According to DFT-LDA, Al6 Cu1 Ir1 (P-6m2, #187) has an electronic density of states near the Fermi level (within about 0.2 eV) of 0.328 states/eV per atom.
At the GGA-PBEsol level, Hg1 S2 Zn1 (P63mc, #186) ([11-20] axis strained uniaxially by +1.6%) shows an energy difference ΔE with respect to the unstrained lattice of 1.020 meV/atom and a uniaxial stress σ (positive in tension) of 0.922 GPa.
According to PET-OMAD-S+D3(BJ) (machine-learned potential), I3 Rb1 Sr1 (Pnma, #62) (remark: doubtful: it relaxed to a cell whose proportions differ from the given one's by over 8%) has a GH of 6.93 GPa, an E_VRH of 18.10 GPa, a νH of 0.306, an isotropic aggregate VP of 2.295 km/s, a vt (polycrystal) of 1.214 km/s and a Debye characteristic temperature from elastic data of 119.0 K.
At the PET-OMAD-S (machine-learned potential) level, N4 Pb1 Si2 (Cc, #9) (remark: without LO-TO splitting) shows an ω_max(Γ) of 995 cm⁻¹.
At the AM05 level, CuAu-type MgIn (-2% (110) biaxial strain) (remark: doubtful) shows an energy difference ΔE with respect to the unstrained lattice of 6.082 meV/atom.
At the GGA-PBE level, Ag1 Ti3 (Pm-3m, #221) shows a bulk elastic modulus of 115 GPa.
According to PET-MAD-S 1.6 (machine-learned potential), Ba1 Bi1 Cl1 O2 (Cmcm, #63) (lattice fixed to that of PbBiO2Cl) has a GH of 24.08 GPa and an E_VRH of 64.97 GPa.
According to HSE06@PBE, LiAgNb2O6 (R3) (+3.6% biaxial strain in the (0001) plane) has a calculated band gap of 4.54 eV.
At the PBE+U level, Cr3 Li4 O8 Zn1 (R-3m, #166) shows an a of 5.937 Å and a unit-cell parameter c of 14.47 Å.
According to HSE06@PBE, Ge1 In2 Mg1 O6 (R3, #146) has a calculated Eg (direct) of 3.674 eV.
According to GFN1-xTB (tight binding), In2GaAlP4 (P-4m2) has an average volume per atom of 23.8 Å³/atom.
At the MACE-MPA-0 (machine-learned potential) level, Al1 O6 Sc3 (Cm, #8) shows an average volume per atom of 11.5 Å³/atom.
According to GGA-PBEsol, Ag1 Ir2 Ni1 (P4mm, #99) has an E_form of 0.16 eV per atom.
At the GGA-PBE level, B27 iron monoboride shows an electronic density of states near the Fermi level (within about 0.2 eV) of 0.799 states/eV per atom, a degree of spin polarisation around EF of -72.13 % and a largest local magnetic moment (spin contribution) of 1.233 Bohr magnetons. When it is measured, the ordered moment is 1.1 μB (for Fe, 4 K, magnetisation).
According to HSE06@PBE, Al1 Ga3 O6 (Cm, #8) (-1.5% (001) biaxial strain) has a calculated Eg (direct) of 4.695 eV. Measurements on Al0.5Ga1.5O3 (alloy, monoclinic beta, C2/m) find a band gap of 5.15 eV (film, XPS energy loss onset).
According to PET-MAD-S 1.6 (machine-learned potential), Mo3 N4 W1 (P-3m1, #164) has a GH of 157.6 GPa, an E_VRH of 398.3 GPa, a C11 of 460.6 GPa, a C12 of 191.0 GPa, a C13 of 162.3 GPa and a C33 of 581.8 GPa.
At the GGA-PBEsol level, In1 N4 Sc1 Y2 (R3m, #160) shows an ε(0) of 53.0.
At the PBE+U level, F6 O1 Sr2 V1 (Cc, #9) shows an average volume per atom of 14.0 Å³/atom.
At the PET-MAD-S 1.6 (machine-learned potential) level, I3 In1 Tl2 (Cmmm, #65) shows a softest optical mode frequency at q = 0 (negative if unstable) of -29.66 cm⁻¹.
According to GGA-PBEsol, N4 Nb3 Ta1 (Pmm2, #25) has a calculated Eg (direct) of 0.632 eV.
According to DFT-LDA, MnCoAs4 (P2/m) (+1% biaxial strain in the (001) plane) has an electronic density of states near the Fermi level (within about 0.2 eV) of 0.533 states/eV per atom, a degree of spin polarisation around EF of -55.04 % and a largest local magnetic moment (spin contribution) of 0.605 Bohr magnetons.
At the GGA-PBEsol level, Al1 As2 Ga3 P1 Sb1 (Pm, #6) (-1.5% (001) biaxial strain) shows a calculated Eg (direct) of 0.417 eV.
At the GGA-PBEsol level, Cd3 Mg4 S4 Se3 (R3m, #160) (-1.2% (11-20) biaxial strain) shows an energy difference ΔE with respect to the unstrained lattice of 1.974 meV/atom and an avg. in-plane stress (+ = tension) of -0.971 GPa.
According to GGA-PBE, CuGaSe2 (P3m1) has an electronic density of states near the Fermi level (within about 0.2 eV) of 0.193 states/eV per atom and a mean Fermi speed of 2.569 10⁵ m/s.